Computed values

Task: estimate the r²SCAN result for Nb5Ge3 (I4/mcm) (-0.5% biaxial strain in the (100) plane).
Answer: calculated VBM–CBM gap 0.00 eV
Measurements on unstrained Nb5Ge3 (I4/mcm) find a band gap of 0 eV (a metal, no gap).

Q: What does r²SCAN give for cubic NbMoRuCu (F-43m)?
A: The calculated VBM–CBM gap is 0.00 eV.

Task: estimate the PBEsol result for trigonal PbBiPO6 (P312).
Answer: calculated VBM–CBM gap 0.68 eV

Q: What does PBEsol give for PtCo2CuRuAl5 (Cm) (+3% uniaxial strain along [010])?
A: The calculated VBM–CBM gap is 0.00 eV.

Task: estimate the HSE06 result for cubic trihafnium tetranitride.
Answer: calculated VBM–CBM gap 1.95 eV
In the lab, Hf3N4 (I-43d) shows a band gap of 1.8 eV (at an unstated temperature, by x-ray absorption and emission).

Q: What does HSE06 give for orthorhombic BaRh2Sn (Pmmn)?
A: The calculated VBM–CBM gap is 0.00 eV.

Q: What does PBEsol give for Hf4N3 (C2/m) (-2% biaxial strain in the (001) plane)?
A: The calculated VBM–CBM gap is 0.00 eV.

Task: estimate the HSE06 result for orthorhombic PbZrO3 (lead(II) zirconate) (Amm2) (uniaxially strained by +0.75% along [001]).
Answer: calculated VBM–CBM gap 3.70 eV

Task: estimate the PBEsol result for hexagonal LaB4C4 (P-6m2).
Answer: calculated VBM–CBM gap 0.00 eV

Task: estimate the LAK result for monoclinic TiWNi2Si2 (P21/m).
Answer: calculated VBM–CBM gap 0.00 eV

Task: estimate the r²SCANh result for orthorhombic Ga3AlPAs3 (Pmm2).
Answer: calculated VBM–CBM gap 1.99 eV

Q: What does PBEsol+D3(BJ) give for rhombohedral BaAgBr6 (R-3m)?
A: The calculated VBM–CBM gap is 0.00 eV.